First-principles data

Within r2SCAN meta-GGA, GaBaSiH [P6_3/mmc, hexagonal] is found to have a mean atomic volume of 21 Å3/atom. Experimentally, GaBaSiH (P3m1) has a volume of 21.11 Å³/atom (diffraction).
Within r2SCAN meta-GGA, YNi7Al4 [P4/mmm] is found to have a mean atomic volume of 13 Å3/atom.
Within r2SCAN+U, InFeCs2F6 [Fm-3m, cubic] is found to have a mean atomic volume of 19 Å3/atom.
Within DFT (PBE), SnLi2Cs2Se4 [Ibam, orthorhombic] is found to have a mean atomic volume of 32 Å3/atom.
AlIr3Ta2Li2 [R3m, rhombohedral] was studied in DFT (PBE), where its mean atomic volume equals 15 Å3/atom.
Within r2SCAN+rVV10, Mn4P2S [R-3m, rhombohedral] is found to have a mean atomic volume of 16 Å3/atom.
Within r2SCAN meta-GGA, Cr3GeN [P4/mbm, tetragonal] (without spin polarization) is found to have a mean atomic volume of 11 Å3/atom. Experimentally, Cr3GeN (P-421m) has a volume of 11.59 Å³/atom (diffraction).
Lu2YHg3 [P-3m1] was studied in r2SCAN meta-GGA, where its mean atomic volume equals 24 Å3/atom.
Pb2HgCrO6 [Cmc21] was studied in r2SCAN meta-GGA, where its mean atomic volume equals 17 Å3/atom. Experimentally, Pb2HgCrO6 (P-1) has a volume of 16.56 Å³/atom (293 K, diffraction).
K2ReI6 [P4/mnc] was studied in r2SCAN+rVV10, where its mean atomic volume equals 38 Å3/atom. When K2ReI6 (Pc) is measured, the volume is 38.75 Å³/atom (295 K, diffraction).
Within r2SCAN+U, rhombohedral calcium uranate is found to have a mean atomic volume of 13 Å3/atom.
lanthanum antimonide [P4/mmm, tetragonal] was studied in DFT (PBE), where its mean atomic volume equals 30 Å3/atom. In experiments on LaSb (Fm-3m), the volume is 33.93 Å³/atom (diffraction).
Within r2SCAN+rVV10, potassium fluorohafnate [P4/mnc, tetragonal] is found to have a mean atomic volume of 17 Å3/atom.
Within r2SCAN+rVV10, CuAgTl2Te2 [P4/nmm, tetragonal] is found to have a mean atomic volume of 27 Å3/atom.
Within r2SCAN meta-GGA, Fe2Co2Li3O8 [C2/m, monoclinic] is found to have a mean atomic volume of 9 Å3/atom.
NiHfH [P-1, triclinic] was studied in r2SCAN meta-GGA, where its mean atomic volume equals 11 Å3/atom.